First-principles data

Calculations on FeCoPtNi9 (space group P3m1) with PW91 yield a theoretical E_g of 0.0 eV.

Calculations on a (100) slab of ordered PtGe0.5Si0.5 (space group Pmma) (thickness t = 9.8 Å) with vdW-DF yield a theoretical E_g of 0.0 eV.

Calculations on a (001) slab of TiGe2O6 (space group C2/c) (thickness t = 5.2 Å) with r2SCAN yield a theoretical E_g of 3.3 eV.

With PW91, we obtain for a (100) slab of tetragonal hafnium oxide (thickness t = 10.8 Å) a theoretical E_g of 3.9 eV. Measurements on bulk HfO2 (phase not stated) find a band gap of 5.5 eV.

With PBE, we obtain for In2AlNSb2 (space group I-4m2) a theoretical E_g of 0.0 eV.

Calculations on the (11-20) surface of Y2CH2 (space group P-3m1) (5.4 Å film) with PBE yield a theoretical E_g of 0.0 eV.

Calculations on a (11-20) slab of barium sulfide (space group P63/mmc) (thickness t = 10.9 Å) with PBE yield a theoretical E_g of 1.7 eV. Measurements on bulk BaS (NaCl structure, Fm-3m) find a band gap of 3.81 eV (2 K, indirect, X-Gamma).

With optB88-vdW, we obtain for Ti2Cl3IBr2 (space group Pm) (remark: doubtful: so small a gap may close between the k-points) a theoretical E_g of 0.1 eV.

Calculations on ordered Sn0.75Ge0.25O2 (space group C2/m) with HSEsol yield a theoretical E_g of 2.6 eV.

Calculations on the (100) surface of Ga2AlP2Sb (space group I-4m2) (4.1 Å film) with PBEsol yield a theoretical E_g of 0.9 eV.

With HSE06@PBE, we obtain for ordered Hf0.25Zr0.75Se2 (space group P-3m1) (remark: doubtful: the step to a band edge, which was taken from another method's bands, may not hold here) a theoretical E_g of 0.8 eV.

Calculations on θ-Al2O3 (space group C2/m) with PBEsol yield a theoretical E_g of 4.4 eV. As measured, it has a band gap of 7.4 eV (θ).

With HSEsol, we obtain for a nanosheet of indium monosulfide (space group P63/mmc) (1-layer slab) a theoretical E_g of 2.8 eV. In experiments on bulk InS (orthorhombic, Pnnm), the band gap is 1.9 eV.

Calculations on Sr2Pb2Bi2AsCl3 (space group Cm) with PBE yield a theoretical E_g of 0.2 eV.

Calculations on Zn2GeSiN4 (space group Pc) with HSE06+D3(BJ) yield a theoretical E_g of 3.9 eV.

Calculations on a sheet of 1T-PtSe2 (space group P-3m1) (1 layer) with r2SCAN+rVV10 yield a theoretical E_g of 1.5 eV. Measurements on PtSe2 (1T, P-3m1) find a band gap of 1.95 eV (monolayer, film, scanning tunnelling spectroscopy).